Simulation summary

| Crystal | Space group | Functional | Volume [Å³/atom] | observed |
|---|---|---|---|---|
| Sc₃ZrCu₂ intermetallic | P4mm, No. 99 | DFT-r2SCAN | 19.5 | - |
| KHI | R3m, No. 160 | r²SCAN+rVV10 | 29.6 | - |
| alluaudite Na₂Fe₃(PO₄)₃ | - | r²SCAN+U | 11.0 | volume = 11.13 Å³/atom (diffraction) |
| ZrSe₂Cl₁₂ | Fdd2, No. 43 | r²SCAN+rVV10 | 26.4 | volume = 27.26 Å³/atom (diffraction) |
| La₃GeP | Pmmn, No. 59 | r²SCAN+rVV10 | 29.4 | - |
| Mg₂NiSi₂ (magnesium nickel silicide) | C2/m, No. 12 | DFT-r2SCAN | 15.8 | - |
| SrPdSn₄ intermetallic | Cmcm, No. 63 | DFT-r2SCAN | 25.9 | - |
| Ca5Ge3F | I4/mcm | DFT-r2SCAN | 24.0 | - |
| Ni₇Rh intermetallic | Fm3̄m, No. 225 | DFT-r2SCAN | 11.1 | - |
| AcCm₃N₄ | Amm2, No. 38 | DFT-r2SCAN | 17.4 | - |
| Rb2GdTbTe4 | P-3m1 | r²SCAN+rVV10 | 37.1 | - |
| Rb3Mg2CdF9 | P-3m1 | DFT-r2SCAN | 14.5 | - |